PET-OMAD-S (machine-learned potential) run on α-AlH₆Li₃ finished: volume per atom = 8.5 Å3/atom; vs experimental value: volume 8.94 Å³/atom (diffraction)